Calculated properties

DFT-PBEsol run on TiFe₂Al in No. 123, -1.5% (100) biaxial strain finished: magnetic moment per atom = 0.13 Bohr magnetons per atom; vs experimental value: unstrained TiFe2Al (phase not stated): saturation moment per atom 0.0275 μB (4.2 K)
DFT (LDA) run on CoNiW₂P₄ in No. 164, pressurized to 3 GPa finished: density of states within about 0.2 eV of the Fermi energy = 0.303 states/eV per atom
OFR2 run on V₃Fe₂Pt in No. 156, with the lattice vectors of Mn₃Fe₂Pt finished: density of states within about 0.2 eV of the Fermi energy = 1.296 states/eV per atom
DFT-PBEsol run on Cu₃AsS₄ in No. 215, -1.6% (001) biaxial strain finished: atomic volume = 17.7 Å3/atom; vs experimental value: unstrained Cu3AsS4 (Pmn21): volume 18.37 Å³/atom (diffraction)
DFT-HSE06 run on chromium monoboride (CrB) in No. 63, +3% shear, axes [001] and [010] finished: density of states within about 0.2 eV of the Fermi energy = 0.414 states/eV per atom, mean Fermi velocity ⟨v_F⟩ = 4.922 10⁵ m/s, strain-induced change in total energy = 5.461 meV per atom, shear stress = 7.347 GPa
DFT-HSE06 run on LiY₂Cu₂ in No. 127, pressurized to 8 GPa finished: atomic volume = 19.3 Å3/atom
DFT-HSE06 run on Cs₂GeClBr₃ in No. 71, -2% (001) biaxial strain finished: calculated bandgap energy = 1.77 eV
DFT-r2SCAN run on Cd3Hg2S5 in Imm2, +1.5% biaxial strain in the (001) plane finished: atomic volume = 25.9 Å3/atom
DFT-r2SCAN run on Li₂Ni₃As in No. 166 finished: mass density = 5.833 g/cm3, mean nearest-neighbour (NN) spacing = 2.461 Å, lattice parameter along the a axis = 4.835 Å, cell length c = 11.18 Å, mean distance d_avg of the 16 nearest atoms from the Li site = 2.813 Å
MS-PBEl run on Hf₄C₂AsS in No. 187 finished: optical reflectance for 589 nm light = 45.72 %, RI at 589 nm = 2.914, optical constant k at λ = 589 nm = 2.481, RI at 193 nm = 2.323, optical constant k at λ = 193 nm = 1.902
DFT-r2SCAN run on NbMoIr₆ in No. 187, uniaxial [11̄00] strain of +1.6% finished: average transverse strain = -0.363 %
r2SCAN+rVV10 run on Co₃PtPd in No. 160, collinear AFM, moments changing sign from one (112̄0) plane to the next finished: density of states within about 0.4 eV of the Fermi energy = 0.953 states/eV per atom, maximum local spin moment = 2.011 Bohr magnetons
HSE06+D3(BJ) run on ordered GeS₁.₅Se₀.₅ in No. 6 (remark: doubtful: it includes the strain energy of another functional's geometry) finished: formation enthalpy = -0.33 eV per atom
DFT-PBEsol run on Na₂ScH₅ in No. 123 (remark: doubtful: the cell is unstable against strain in DFT) finished: C11 = 36.50 GPa, C12 = 1.55 GPa, C13 = 2.61 GPa, C33 = 83.92 GPa, C44 = -26.73 GPa
PET-OMAD-S (machine-learned potential) run on Pb₂Ge₃HgTe₆ in No. 12 finished: lowest q = 0 optical phonon frequency ν_opt (minus sign if imaginary) = 15.30 cm-1
DFT (LDA) run on HfSnS2Te2 in P-3m1, +2% biaxial strain in the (0001) plane, other dimensions held finished: density of states within about 0.2 eV of the Fermi energy = 0.188 states/eV per atom
DFT-HSE06 run on HfZn3Ga3 in R-3m, -1.5% biaxial strain in the (0001) plane finished: calculated bandgap energy = 0.00 eV
DFT-PBEsol run on V5Ge3 in P63/mcm, +2% uniaxial strain along [1-100] (remark: doubtful: this method may have relaxed the cell to another structure than the given one) finished: density of states within about 0.4 eV of the Fermi energy = 0.811 states/eV per atom, maximum local spin moment = 0.000 Bohr magnetons, strain-induced change in total energy = -3.432 meV per atom, tension-positive uniaxial stress = 0.691 GPa
DFT-HSE06 run on Ba₂SnTe₃ in No. 15, -0.75% (001) biaxial strain finished: atomic volume = 40.2 Å3/atom
MACE-MPA-0 (machine-learned potential) run on Li₂CP₂ in No. 139 (remark: doubtful: it relaxed to a cell whose proportions differ from the given one's by over 8%) finished: incompressibility = 21 GPa
SevenNet-l3i5 (machine-learned potential) run on Li₂YScTe₄ in No. 2 finished: incompressibility = 42 GPa
r2SCAN+SOC run on EuMgAl3 in I-4m2 finished: calculated bandgap energy = 0.00 eV
MACE-MPA-0 (machine-learned potential) run on Ca₂RuCoSn₄ in No. 38 finished: incompressibility = 66 GPa
r2SCAN-L run on gamma-Na₂UF₆ finished: magnetic moment per atom = 0.22 Bohr magnetons per atom
DFT-r2SCAN run on Ba2OTe in P4/nmm, -1% biaxial strain in the (001) plane finished: calculated bandgap energy = 2.22 eV; vs experimental value: unstrained Ba2OTe (P4/nmm): optical gap 3.0 eV (approximate value)
DFT-PBEsol run on MnRhCoAl in P-43m finished: mass density = 8.197 g/cm3, mean nearest-neighbour (NN) spacing = 2.506 Å, lattice parameter along the a axis = 5.824 Å
PBEsol+DMFT run on Co2PdSi2 in P3m1 finished: calculated bandgap energy = 0.00 eV
rMS-RPBEl run on Li4Zn3 in R-3m, started as R-3m finished: calculated bandgap energy = 0.00 eV
evGW@r2SCAN run on C₃H₁₂TlN in No. 160, pressurized to 3 GPa finished: calculated bandgap energy = 7.10 eV
DFT-r2SCAN run on CdCuZn₂O₄ in No. 10, pressurized to 12 GPa finished: lattice parameter along the a axis = 5.258 Å, lattice constant b = 3.039 Å, cell length c = 5.270 Å, mass density = 7.666 g/cm3, mean nearest-neighbour (NN) spacing = 2.032 Å, shortest O–neighbor distance in the first coordination shell = 1.954 Å
DFT-HSE06 run on Sr₂Au₆In in No. 225 (remark: doubtful) finished: density of states within about 0.2 eV of the Fermi energy = 0.186 states/eV per atom
DFT-r2SCAN run on Ag₅Zn₃ in No. 123 finished: density of states within about 0.2 eV of the Fermi energy = 0.246 states/eV per atom